Calculated properties

orthorhombic Li4CuNI2 (space group Immm) / DFT-LDA / GH: 17.04 GPa / Hill-averaged Young's modulus: 44.20 GPa / Poisson's ratio (Voigt–Reuss–Hill average): 0.297 / polycrystalline longitudinal elastic wave velocity vl: 3.851 km s⁻¹ / polycrystalline transverse sound velocity: 2.070 km s⁻¹
tetragonal titanium zinc silicide TiZn2Si (space group P4/mmm), +2% biaxial strain in the (001) plane / SOGGA / theoretical band gap: 0.00 eV
monoclinic cadmium tin zinc telluride CdSnZn2Te4 (space group C2/m) / PET-MAD-S 1.6 (machine-learned potential) / formation energy per atom: -0.30 eV/atom
SrCd2F6 (space group P-31m) / vdW-DF3-opt2 / bulk modulus: 57 GPa
rhombohedral cobalt palladium silicide Co3PdSi4 (space group R3) / GGA-PBEsol / stiffness matrix element C33: 363.9 GPa / stiffness matrix element C44: 87.64 GPa / Poisson's ratio (Voigt–Reuss–Hill average): 0.317 / polycrystalline longitudinal elastic wave velocity vl: 6.926 km s⁻¹ / polycrystalline transverse sound velocity: 3.589 km s⁻¹ / Debye temperature ΘD from the average sound velocity: 532.1 K
rhombohedral rubidium gold bromide Rb2AuBr (space group R-3m), on the lattice of Rb2AuCl / r²SCAN / lowest Γ-point phonon frequency excluding acoustic modes (imaginary reported as negative): 55.46 cm-1 / mean high-frequency relative permittivity: 3.123 / static refractive index n(0) averaged over directions: 1.767 / birefringence (ne − no): -0.043
monoclinic calcium aluminum indium oxide CaAlInO4 (space group P21/m) / HSE / GH: 48.33 GPa / Hill-averaged Young's modulus: 128.4 GPa / highest Γ-point phonon frequency of the simulation cell: 699.4 cm-1 / energy of mixing ΔE_mix (reference states: CaAl2O4 and CaIn2O4, both in space group P21/m): 28.8 meV/atom / Poisson's ratio (Voigt–Reuss–Hill average): 0.329 / polycrystalline longitudinal elastic wave velocity vl: 6.273 km s⁻¹
rhombohedral ordered LiMg0.5Zn0.5H3 (space group R3), at 12 GPa / N12 (remark: without LO-TO splitting) / ω_max(Γ): 1632 cm-1
tetragonal dicobalt boride (Co2B) (space group I4/mcm), -0.8% biaxial strain in the (001) plane / HSE / magnetic moment: 0.97 μ_B/atom [experiment: unstrained Co2B (Al2Cu type, I4/mcm): saturation moment per atom = 0.507 μB (bulk magnetic measurements)]
orthorhombic titanium(IV) oxide (TiO2) (space group Pna21), -1% uniaxial strain along [010] / GGA-PBEsol / ε(0): 7.2 [experiment: unstrained TiO2 (rutile, P42/mnm): static permittivity = 173 (single crystal, along the principal crystal axis)]
cubic calcium zirconium trioxide (CaZrO3) (space group Pm-3m), on the lattice of CaGeO3 / HSE / lowest Γ-point phonon frequency excluding acoustic modes (imaginary reported as negative): -341.3 cm-1
monoclinic ordered Pt5In0.5Ga0.5 (space group C2/m) / OFR2 / formation energy per atom: -0.26 eV/atom
monoclinic sodium lithium tantalum oxide NaLi2Ta3O6 (space group Cm) / HSE / formation energy per atom: -2.39 eV/atom
tetragonal Hf2Au3 intermetallic (space group P4/nmm) / r²SCAN / lowest Γ-point phonon frequency excluding acoustic modes (imaginary reported as negative): 42.09 cm-1
monoclinic ordered CuAl0.5Ga0.5SeTe (space group C2) / HSE / average distance between Al and its 4 nearest neighbours: 2.518 Å / average distance between Ga and its 4 nearest neighbours: 2.536 Å
NiPd5Ag2 (space group P2/m), on the lattice of Pd5PtAg2 / HSE / magnetic moment: 0.30 μ_B/atom
cubic strontium titanium oxide (space group Pm-3m), +3.38% shear strain between [110] and [001] / HSE / theoretical smallest valence-to-conduction band gap at the same k-point: 3.530 eV [experiment: unstrained SrTiO3 (perovskite, Pm-3m): smallest direct gap = 3.75 eV (ellipsometry)]
tetragonal sodium lithium nitride NaLi2N (space group I-4m2) / WC / GH: 19.70 GPa / Hill-averaged Young's modulus: 49.77 GPa / Poisson's ratio (Voigt–Reuss–Hill average): 0.263
rhombohedral yttrium scandium oxide Y3ScO6 (space group R-3) / r2SCAN+D3(BJ) (remark: without LO-TO splitting) / ω_max(Γ): 643 cm-1
tetragonal LuSc3S4F4 (space group I4mm), +0.75% biaxial strain in the (110) plane / SevenNet-0+D3(BJ) (machine-learned potential) / strain energy Es: 0.814 meV/atom / average in-plane stress (tensile positive): 1.217 GPa
Y3Ag2Ga (space group P4/mmm) / r2SCAN+D3(BJ) / formation energy per atom: -0.47 eV/atom
tetragonal Rh2ZnIn intermetallic (space group P4/mmm), +1% biaxial strain in the (110) plane / GGA-PBEsol / N(E) within ~0.2 eV of EF: 0.330 states/eV per atom / mean Fermi velocity ⟨vF⟩: 5.982 10⁵ m/s / strain energy Es: 2.989 meV/atom / average in-plane stress (tensile positive): 3.184 GPa
triclinic ZnPbSn2P3Sb (space group P1) / PET-OMAD-S (machine-learned potential) / bulk modulus: 42 GPa
cubic PtAg3 intermetallic (space group Pm-3m) / LAK / N(E) within ~0.4 eV of EF: 0.251 states/eV per atom